Calculated properties

Crystal; Space group; Method; Elastic shear modulus [GPa]; Young's modulus (Y) [GPa]; experiment
LiGeSe2; P21/c, no. 14; r2SCAN+D4; 13; 34; -
CoSc2O4; P4122, no. 91; r2SCAN+U; 56; 151; -
Cu4Nb4Mo3Se14; R-3, no. 148; r2SCAN+rVV10; 42; 106; -
KBa2O(PO4); I4/mcm, no. 140; r²SCAN; 31; 80; -
Mn3VS4; R-3m, no. 166; r2SCAN+rVV10; 51; 129; -
YCu; Pm-3m, no. 221; r²SCAN; 38; 97; -
MgBe10C4N2; R-3m, no. 166; r²SCAN; 215; 475; -
Mg9Sb2AsN3; P4/mmm, no. 123; r2SCAN+rVV10; 73; 172; -
IrB; Cmcm, no. 63; GGA-PBEsol; 84; 216; -
MgNi21In6N7; R-3, no. 148; r²SCAN; 73; 196; -
Ni4In2RhRuO12; R3; r²SCAN; 76; 201; -
Fe3Al2Si3; P-1, no. 2; r²SCAN; 132; 321; shear modulus = 102 GPa (polycrystal, 98% dense, ultrasonic sound velocities), Young's modulus = 249 GPa (polycrystal, 98% dense, ultrasonic sound velocities)
Al7As5Se3; Pmc21; r2SCAN+rVV10; 33; 83; -
BaGdB4C4; P4/mbm; r²SCAN; 104; 254; -
MgSn2F9; P-1; r²SCAN; 19; 43; -
Li4NiSn4O12; I212121, no. 24; r²SCAN; 56; 142; -